DFT results

Calculations on C2H6Hg2O6Se2 in C2/c (external pressure of 6 GPa) with rVV10 yield an average volume per atom of 11.0 Å³ per atom.
Measurements on unstrained Ag15 Cl3 P4 S16 (I-43d) find a volume of 21.49 Å³/atom (diffraction). With PET-OMAD-S (machine-learned potential), we obtain for Ag15 Cl3 P4 S16 in I-43d ((110) in-plane biaxial strain of +1.5%) (remark: doubtful: the cells may differ in a second way, such as a distortion that only some of them made, so their differences needn't come from the stated change) an average volume per atom of 20.8 Å³ per atom.